{"compound": "Sn4Ir3Fe", "space_group": "#146", "method": "DFT (PBEsol)", "remark": "not the ground state", "volume [Å³ per atom]": 16.9}
{"compound": "VZrC2", "space_group": "#166", "method": "DFT (PBEsol)", "volume [Å³ per atom]": 10.7}
{"compound": "InSb", "space_group": "Pmmn", "method": "DFT (PBE)", "volume [Å³ per atom]": 28.3, "experiment": "InSb (F-43m): volume 34.12 Å³/atom (diffraction)"}
{"compound": "GeHfO3", "space_group": "#221", "method": "DFT (PBEsol)", "volume [Å³ per atom]": 13.3}